{"compound": "triclinic Al3GaCuLi3Ge8N16", "space_group": "#1", "method": "HSE06 hybrid DFT", "calculated Eg [eV]": 2.87}
{"compound": "BaCaH4", "space_group": "P4/nmm", "method": "DD-RSH-CAM with spin-orbit coupling", "calculated Eg [eV]": 3.54}
{"compound": "Ta4W5Re3C8N4", "space_group": "Imm2", "method": "r2SCAN meta-GGA", "calculated Eg [eV]": 0.00}
{"compound": "orthorhombic SnGeO4", "space_group": "#65", "method": "HSE06 hybrid DFT", "calculated Eg [eV]": 2.97}
{"compound": "monoclinic Ga2MgSe4", "space_group": "#10", "measured": "Ga2MgSe4 (defect chalcopyrite-like, tetragonal, I-4): band gap 2.96 eV (powder, 300 K, UV-Vis-NIR diffuse reflectance)", "method": "G0W0 with spin-orbit coupling", "calculated Eg [eV]": 2.66}
{"compound": "Ni4In2RhSbO12", "space_group": "R3", "method": "r2SCAN+U", "calculated Eg [eV]": 0.00}
{"compound": "orthorhombic InCuPdNi", "space_group": "#47", "method": "r2SCAN meta-GGA", "calculated Eg [eV]": 0.00}
{"compound": "triclinic V4Ni4Mg7O17", "space_group": "#2", "method": "HSE06 hybrid DFT", "calculated Eg [eV]": 2.89}
{"compound": "triclinic V4CrAl6SiO24", "space_group": "#1", "method": "r2SCAN meta-GGA", "calculated Eg [eV]": 1.66}
{"compound": "monoclinic BiNaS2", "space_group": "#15", "measured": "BiNaS2 (alloy, Fm-3m): band gap 1.4 eV (nanostructure, optical absorption)", "method": "r2SCAN+rVV10", "calculated Eg [eV]": 1.18}
{"compound": "rhombohedral VTaLi2O6", "space_group": "#146", "method": "HSE06 hybrid DFT", "calculated Eg [eV]": 3.88}
{"compound": "tetragonal Sc13N15", "space_group": "#123", "method": "r2SCAN meta-GGA", "calculated Eg [eV]": 0.13}
{"compound": "hexagonal Zn4Ag3", "space_group": "#176", "method": "r2SCAN meta-GGA", "calculated Eg [eV]": 0.00}
{"compound": "Ba2ZrTiO6", "space_group": "R-3m", "measured": "Ba2ZrTiO6 (alloy, Pm-3m): band gap 3.3 eV (diffuse reflectance)", "method": "HSE06 hybrid DFT", "calculated Eg [eV]": 3.77}
{"compound": "cubic TiO", "space_group": "#216", "method": "r2SCAN meta-GGA", "calculated Eg [eV]": 0.00}
{"compound": "SrIr2O6", "space_group": "P-31m", "method": "HSE06 hybrid DFT", "calculated Eg [eV]": 1.35}